Benchmark for Sr2Ti6O13 (C2/m)

Volume
- experiment: 12.38 Å³/atom (diffraction)
- calculated, r²SCAN+U: 12.39 Å³/atom
- calculated, r²SCAN+U+rVV10: 12.26 Å³/atom
- calculated, r²SCAN: 12.24 Å³/atom